We ran r2SCAN0 on Cd3ZnSeTe3 in P3m1 and found that its volume is 32 Å³ per atom.
When Pt<sub>4</sub>CuZn<sub>3</sub> in #139 (-3% (110) biaxial strain) is calculated with DFT (PBEsol), the volume is 13 Å³ per atom.
We ran HSE06 hybrid DFT on Pb<sub>5</sub>STe<sub>2</sub>Se<sub>2</sub> in #44 (uniaxially strained by +1% along [010]) and found that its volume is 31 Å³ per atom.
When TaNi3 in P21/m is calculated with r2SCAN meta-GGA, the volume is 12 Å³ per atom. In experiments on TaNi3 (Pmmn), the volume is 12.34 Å³/atom (diffraction).